Calculated properties

formula, space group, case, experiment, theory, calculated energy band gap [eV]
Y2SnC, #194, "(11-20) face, 5.4 Å thin film", -, LDA, 0.00
LaZnAl, #62, -, -, r²SCAN+SOC, 0.00
Ga4Al3InAs6Sb2, #8, -, -, r²SCAN, 0.60
Sc2SnN, #194, "(11-20) face, 8.2 Å thin film", -, optB88-vdW, 0.00
HfSn3S4Se4, #8, -, -, HSE06+D3, 1.20
MgVN2, R-3m, "(10-10) surface, 5.8 Å film", -, HSE, 0.00
Mg2AgGaS4, I-42m, -, -, r²SCAN+rVV10, 2.61
Mg2NiAg, #123, -, -, HSE, 0.00
NbNi2, #63, "(1 1 0) face, 7.7 Å thin film", -, LDA, 0.00
Hg4Zn3Cd3S6Te4, #8, -, -, HSE, 0.00
BaSr2Zn, -, "(110)-cut slab, thickness t ≈ 8 Å (ordered-cell indices), La substitution at the outermost Ba sites", -, HSE, 0.00
TeSe2, C2, "sheet, 1 layer", -, GW (G0W0 from r²SCAN), 3.36
ScNi8P2, C2/m, -, -, r²SCAN, 0.00
Rh2Pd3, -, "(0001)-cut slab, film thickness ~11 Å, {111}-oriented with respect to the parent cubic axes, Ru in place of the outermost Rh", -, HISS, 0.00
baddeleyite-type TaNO, -, "(1 0 0) face, 4.9 Å thin film", bulk TaNO (P21/c): band gap 2.4 eV, r²SCAN, 1.49
La2Sc4Ge3O2, #139, "(1 0 1) face, 8.4 Å thin film", -, HSE, 0.00
Li2HgBr4, #82, -, -, r²SCAN, 2.88
Zn2NBr, #33, -, band gap 3.28 eV, HISS+SOC, 3.99
HgGeSe, P21/m, "(100) surface, 15.7 Å film", -, HSE, 0.00
BaMnP2O7, #2, -, -, GW (G0W0 from r²SCAN), 5.85
HfIrGe, #62, "(1 0 0) face, 9.7 Å thin film", "bulk HfIrGe (Pnma): band gap 0 eV (a metal, no gap)", HSEsol, 0.00
Sr3In4O9, #155, -, -, HSE, 3.04
Ag2CdSiSe2Te2, Fmm2, -, -, LDA, 0.00
Zr4Si4Te2SeS, I4mm, -, -, r²SCAN, 0.00
Cs8S2TeSe, #12, -, -, LDA, 1.57
Mn2Ge, #194, "(10-10) face, 3.6 Å thin film", -, HSE, 0.00
Hf2CuGe, -, "(010)-cut slab, thickness t ≈ 8 Å (ordered-cell indices)", -, WC, 0.00
Sr4Mg3Ag, #123, "(1 1 0) face, 8.6 Å thin film", -, LDA, 0.00
TiAu, -, "(100)-cut slab, about 14 Å thick, with platinum in place of the outermost gold", -, GGA-PBEsol, 0.00
CoVO4, #12, "(1 0 0) face, 11.0 Å thin film", -, r²SCAN, 0.93
ZrO2 (zirconium(IV) oxide), #12, -, ZrO2 (phase not stated): band gap 5.8 eV (indirect), r²SCAN+D3(BJ)-ATM, 4.59
K4NiPdTe4, #12, -, -, HSE12, 1.09